We ran PBE+D3(BJ) on hexagonal WSSe in P-6m2, #187 ((0001)-plane biaxial strain: -2.4%) and found that its softest optical mode frequency at q = 0 (negative if unstable) is 20.62 1/cm.

We ran PBE+D3(BJ) on monoclinic ZrPtSe4 in P2/m, #10 (applied [001]–[010] shear of +1.12%) and found that its softest optical mode frequency at q = 0 (negative if unstable) is -114.6 1/cm.

When monoclinic HfZrS4 in P2/m, #10 is calculated with PBE+D3(BJ), the softest optical mode frequency at q = 0 (negative if unstable) is 63.58 1/cm.

We ran SevenNet-l3i5 (machine-learned potential) on trigonal Zn2SeTe in P3m1, #156 (+2% axial strain in the [0001] direction) and found that its softest optical mode frequency at q = 0 (negative if unstable) is 48.47 1/cm.

When zinc blende aluminum antimonide (+3% axial strain in the [001] direction) is calculated with GGA-PBEsol, the softest optical mode frequency at q = 0 (negative if unstable) is 305.7 1/cm.

We ran GGA-PBE on tetragonal CuNa2SbI6 in P4/m, #83 and found that its softest optical mode frequency at q = 0 (negative if unstable) is -64.25 1/cm.

We ran SevenNet-0 (machine-learned potential) on tetragonal PbMnSe2 in I41/amd, #141 and found that its softest optical mode frequency at q = 0 (negative if unstable) is 36.83 1/cm.

We ran GGA-PBE on L12 LaPd3 ((001)-plane biaxial strain: -1%) and found that its softest optical mode frequency at q = 0 (negative if unstable) is 90.17 1/cm.

When trigonal ZrSSe in P3m1, #156 (+2.4% strain along [11-20], no Poisson relaxation) is calculated with PBE+D3(BJ), the softest optical mode frequency at q = 0 (negative if unstable) is 111.7 1/cm.

We ran GGA-PBEsol on trigonal MgZn2PAs in P3m1, #156 and found that its softest optical mode frequency at q = 0 (negative if unstable) is 86.87 1/cm.

We ran PET-OMat-S (machine-learned potential) on orthorhombic silver copper sulfide in Cmcm, #63 (+3% biaxial strain parallel to (001), zero out-of-plane strain) and found that its softest optical mode frequency at q = 0 (negative if unstable) is 37.83 1/cm.

When KSnSb in P63mc is calculated with GGA-PBEsol, the softest optical mode frequency at q = 0 (negative if unstable) is 29.09 1/cm.

When tetragonal hafnium germanate in P-4m2, #115 is calculated with GGA-PBE (remark: doubtful), the softest optical mode frequency at q = 0 (negative if unstable) is 30.59 1/cm, the average high-frequency dielectric constant is 5.879 and the directionally averaged long-wavelength refractive index is 2.425.

We ran SevenNet-0 (machine-learned potential) on monoclinic Pt7PdGeSi7 in Pm, #6 and found that its softest optical mode frequency at q = 0 (negative if unstable) is 10.27 1/cm.

We ran DFT-LDA on cubic Na3TaSe4 in I-43m, #217 and found that its softest optical mode frequency at q = 0 (negative if unstable) is 76.18 1/cm.

When rhombohedral Na2ClI in R-3m, #166 is calculated with MACE-MPA-0 (machine-learned potential), the softest optical mode frequency at q = 0 (negative if unstable) is 64.46 1/cm.

We ran MACE-MPA-0 (machine-learned potential) on Ta2VN3 in P-6 and found that its softest optical mode frequency at q = 0 (negative if unstable) is 67.66 1/cm.

We ran GGA-PBEsol on rock-salt LaP in Fm-3m (+2.4% biaxial strain in the (001) plane, other dimensions held) and found that its softest optical mode frequency at q = 0 (negative if unstable) is 132.6 1/cm.

When InBP2 in P-4m2 is calculated with DFT-LDA, the softest optical mode frequency at q = 0 (negative if unstable) is 42.01 1/cm.

When Na2Hg in I4/mcm is calculated with MACE-MPA-0 (machine-learned potential), the softest optical mode frequency at q = 0 (negative if unstable) is 33.53 1/cm.

When tetragonal lithium hexafluoroplatinate(IV) in P42/mnm, #136 is calculated with GGA-PBEsol, the softest optical mode frequency at q = 0 (negative if unstable) is 47.71 1/cm, the average high-frequency dielectric constant is 2.705, the directionally averaged long-wavelength refractive index is 1.645 and the double refraction (n_e − n_o) is 0.069. When it is measured, the refractive index is 1.61 (single crystal, middle principal value).

We ran GFN1-xTB (tight binding) on cubic gallium arsenide ((001)-plane biaxial strain: +2%) and found that its softest optical mode frequency at q = 0 (negative if unstable) is 204.5 1/cm.

We ran MACE-MPA-0 (machine-learned potential) on TiSi in Cmmm (+0.5% biaxial strain in the (010) plane) and found that its softest optical mode frequency at q = 0 (negative if unstable) is 153.4 1/cm.

We ran SevenNet-0 (machine-learned potential) on cubic NaSn2 in Fd-3m, #227 and found that its softest optical mode frequency at q = 0 (negative if unstable) is -53.82 1/cm.

We ran CHGNet 0.3.0 (machine-learned potential) on orthorhombic In2AlAs2Sb in Imm2, #44 (+2% strain along [001], no Poisson relaxation) and found that its softest optical mode frequency at q = 0 (negative if unstable) is 11.39 1/cm.

When a sheet of ZrSnSe3Te (-1.5% biaxial strain in its plane) is calculated with PET-OMAD-S (machine-learned potential), the softest optical mode frequency at q = 0 (negative if unstable) is 40.87 1/cm.

We ran GGA-PBE on scheelite-type NaO4I in I41/a (+1.5% biaxial strain in the (001) plane) and found that its softest optical mode frequency at q = 0 (negative if unstable) is 86.73 1/cm, its average high-frequency dielectric constant is 3.071 and its directionally averaged long-wavelength refractive index is 1.753. Measurements on unstrained NaO4I (I41/a) find a refractive index of 1.705 (powder, at 589 nm, in the basal plane, grain immersion in white light).

We ran DFT-LDA on tetragonal Ba2BiTaO6 in I4/m, #87 (+1.2% axial strain in the [001] direction) and found that its softest optical mode frequency at q = 0 (negative if unstable) is 26.32 1/cm.

We ran GGA-PBE on Pb3GeTeSe3 in Cm and found that its softest optical mode frequency at q = 0 (negative if unstable) is -29.57 1/cm.

We ran GGA-PBEsol on alpha-quartz silica ((0001)-plane biaxial strain: +2.25%) and found that its softest optical mode frequency at q = 0 (negative if unstable) is 107.2 1/cm.

When hexagonal WAl in P-6m2, #187 is calculated with EAM (force field) (remark: doubtful: it relaxed to a cell whose proportions differ from the given one's by over 8%), the softest optical mode frequency at q = 0 (negative if unstable) is 86.44 1/cm.

We ran GGA-PBE on tetragonal AgCuCd2 in P4/mmm, #123 and found that its softest optical mode frequency at q = 0 (negative if unstable) is 81.40 1/cm.